Simulation summary

According to r2SCAN, Sr₂Sb in P6̄2m has a V/N of 37.5 Å³ per atom. Measurements on Sr2Sb (I4/mmm) find a volume of 36.29 Å³/atom (diffraction).

At the r2SCAN+rVV10 level, PrThAsTe in R3m shows a ΔHf of -1.63 eV atom⁻¹.

At the r2SCAN level, Th3OsAs2 in P4/nmm shows a calculated density of 10.80 g/cc, an energy above the convex hull of competing phases of 38 meV/atom, an E_coh of 6.41 eV atom⁻¹ and a N(EF) of 0.36 per eV per atom.

At the a fit to the RPA's screening (on r2SCAN's bands) level, ZnGeF6 in R-3 shows a screening parameter μ of 1.45 Å⁻¹.

According to r2SCAN+rVV10, CaBi2HgO4 in P4/mmm has a V/N of 18.1 Å³ per atom.

According to r2SCAN, La₂C₂Te in C2/m has a calculated density of 6.00 g/cc, an E_coh of 6.07 eV atom⁻¹ and a N(EF) of 0.391 per eV per atom.

According to r2SCAN, KNaVF₆ in P4/nmm has a ΔHf of -3.20 eV atom⁻¹.

According to r2SCAN, Al₃O₄F in Cmcm has a ΔHf of -3.29 eV atom⁻¹.

According to HSEsol, Rb₂LiScP₂ in Ibam has a net spin moment of 0.00 μ_B/atom.

At the r2SCAN level, Lu₂NiPt in Amm2 shows a net spin moment of 0.00 μ_B/atom.

According to r2SCAN+rVV10, Ba₂EuSbO₆ in I4/m has a maximum local magnetic moment of 5.90 μ_B, a magnetization of 0.46 T and an energy advantage of parallel spin alignment over the best alternative arrangement of 2 meV per magnetic atom.

At the r2SCAN level, In₂SiTe₅ in Imm2 shows a calculated density of 5.24 g/cc, an energy above the convex hull of competing phases of 49 meV/atom and an E_coh of 2.89 eV atom⁻¹.

According to PBE, BaAl₂Ge₂(001) in I4/mmm has an E_surf of 0.43 J m-2.

At the r2SCAN level, La2Pt2In in P4/mbm shows a calculated density of 10.49 g/cc, an energy above the convex hull of competing phases of 10 meV/atom, an E_coh of 5.49 eV atom⁻¹ and a N(EF) of 0.64 per eV per atom.

At the r2SCAN+rVV10 level, K2TaCl6 in P21/c shows a maximum local magnetic moment of 0.55 μ_B, a magnetization of 0.05 T and an energy advantage of parallel spin alignment over the best alternative arrangement of 2 meV per magnetic atom.

According to r2SCAN+U, CuNiF₄ in I4₁md has a calculated density of 4.94 g/cc.

According to AFQMC on the volume (against r2SCAN+rVV10), cubic sodium antimonide has a volume correction ΔV/V from AFQMC of 0.5 %.

At the r2SCAN level, Ru₂MoSb in I4/mmm (spin polarization neglected) shows a calculated density of 11.25 g/cc, an E_coh of 5.06 eV atom⁻¹ and a N(EF) of 1.476 per eV per atom.

At the r2SCAN level, Co₂IrPd₂ in Immm shows an energy advantage of parallel spin alignment over the best alternative arrangement of 18 meV per magnetic atom.

According to r2SCAN, Nb₆Zn₇ in R3̄m (spin polarization neglected) has a ΔHf of -0.20 eV atom⁻¹.

According to HSE06, NaTbO₂ in I4₁/amd (remark: 4f levels left out) has a calculated energy gap of 5.53 eV.

At the PBE level, hafnium tetrafluoride (HfF₄) in Cmcm shows a net spin moment of 0.00 μ_B/atom.

According to r2SCAN+U, Ac₂MnFeO₆ in P1̄ has a maximum local magnetic moment of 3.28 μ_B, a magnetization of 0.65 T and an energy advantage of parallel spin alignment over the best alternative arrangement of 36 meV per magnetic atom.

According to PBE, NaLaPtSn in F4̄3m has a calculated density of 8.75 g/cc, an energy above the convex hull of competing phases of 133 meV/atom and an E_coh of 4.18 eV atom⁻¹.

At the r2SCAN level, La₂Tm₄O₉ in R3̄ shows a ΔHf of -3.77 eV atom⁻¹.

At the r2SCAN+rVV10 level, UNCl3 in Cmcm shows a net spin moment of 0.00 μ_B/atom.

According to r2SCAN+U, PbMnSi₂O₆ in C2 has a V/N of 13.4 Å³ per atom.

According to r2SCAN+U, Cs₃NiO₂(O₂)₂ in P1̄ has a calculated density of 3.98 g/cc and an energy above the convex hull of competing phases of 17 meV/atom.

According to r2SCAN, ditantalum boride (Ta₂B) in I4/mcm has a calculated density of 15.19 g/cc, an energy above the convex hull of competing phases of 31 meV/atom, an E_coh of 7.95 eV atom⁻¹ and a N(EF) of 0.44 per eV per atom. In experiments on it, the density is 15.2 g/cm³ (tetragonal).

According to HSE06, MgZrF6 in R-3 has a calculated Eg (direct) of 9.40 eV.

According to PBE, potassium dithioferrate (KFeS₂) in C2/c has a V/N of 25.1 Å³ per atom. Experimentally, KFeS2 (C2/c) has a volume of 24.80 Å³/atom (diffraction).

According to r2SCAN+rVV10, Hg5Ga2Br8 in P-1 has a V/N of 30.0 Å³ per atom.